Computed values

At the PET-OMAD-S (machine-learned potential) level, rhombohedral CaMgO₂ [R3̄m, #166] shows a Voigt–Reuss–Hill shear modulus of 84.19 GPa, a modulus of elasticity (Hill average) of 207.5 GPa, an elastic stiffness constant C11 of 233.7 GPa, an elastic stiffness constant C12 of 79.18 GPa, an elastic stiffness constant C13 of 67.38 GPa and an elastic stiffness constant C33 of 267.9 GPa.
At the MS2 level, trigonal Cd₃Pd₂ [P3̄m1, #164] shows a ΔHf of -0.26 eV atom⁻¹.
At the DFT-r2SCAN level, cubic ZnSe [F4̄3m, #216] (lattice parameters set to ZnS values) shows a hole effective mass (harmonic mean over directions) of 0.290 m₀. When unstrained ZnSe (zincblende, F-43m) is measured, the hole mass is 0.6 m_e (300 K).
At the DFT-r2SCAN level, LaAl2Ge2 [P-3m1] (+2% uniaxial strain along [0001]) shows a volume per atom of 22.6 Å³/atom. In the lab, unstrained LaAl2Ge2 (P-3m1) shows a volume of 22.43 Å³/atom (diffraction).
According to GW (G₀W₀@PBEsol), tetragonal ordered BeTe₀.₅S₀.₅ [P4̄m2, #115] has a calculated VBM–CBM gap of 2.40 eV.
At the revTPSS level, tetragonal MgKAs [P4/nmm, #129] shows an effective mass of electrons of 0.16 m₀.
At the PET-OMAD-S (machine-learned potential) level, MgCu2-type Al₂Sc shows a polycrystalline longitudinal sound velocity of 7.218 km/s, a polycrystalline shear wave velocity of 4.423 km/s and a Debye temperature (elastic) of 557.1 K.
At the PET-OMAD-S (machine-learned potential) level, rhombohedral Ca₂N [R3̄m, #166] (biaxially strained by +1.5% in the (0001) plane) shows a wavenumber of the lowest-lying optical phonon at the Brillouin zone centre (negative if imaginary) of 170.8 cm-1.
According to PBE0, α-quartz SiO₂ [P3₁21, #152] has a calculated Eg^dir of 8.630 eV. Experiment gives SiO2 (P42/mnm) an optical gap of 8.75 eV (single crystal, 290 K, optical absorption threshold).
According to DFT-PBE, hexagonal TaB₂ (at p = 6 GPa) has a DOS within ~0.2 eV of EF of 0.344 states/eV per atom and an average Fermi velocity of 8.666 10⁵ m/s.
According to PET-OMAD-S (machine-learned potential), AuCu3-type Bi₃La has a polycrystalline longitudinal sound velocity of 2.483 km/s, a polycrystalline shear wave velocity of 0.978 km/s and a Debye temperature (elastic) of 105.6 K.
According to SevenNet-l3i5 (machine-learned potential), rhombohedral KO₃Br [R3m, #160] (at p = 4.5 GPa) has a volume per atom of 15.9 Å³/atom. In experiments on KO3Br (R3m) at ambient pressure, the volume is 16.95 Å³/atom (diffraction).
According to DFT-PBE, trigonal Ti₂TaC₃ [P3̄m1, #164] (lattice parameters set to ZrTi₂C₃ values) has a DOS within ~0.2 eV of EF of 0.266 states/eV per atom.
According to DFT-PBEsol, tetragonal HgBeS₂ [P4̄m2, #115] (remark: doubtful) has a mean clamped-ion dielectric constant of 7.741 and a direction-averaged n(0) of 2.782.
At the DFT-PBEsol level, rhombohedral LaRbO₂ [R3̄m, #166] (at p = 7.5 GPa) shows a volume per atom of 17.7 Å³/atom. Experimentally, LaRbO2 (R-3m) at ambient pressure has a volume of 19.82 Å³/atom (diffraction).
According to PBE+SOC, zinc blende CdTe [F4̄3m, #216] has a hole effective mass (harmonic mean over directions) of 0.106 m₀. Experimentally, CdTe (F-43m) has a hole mass of 0.66 m_e (zincblende).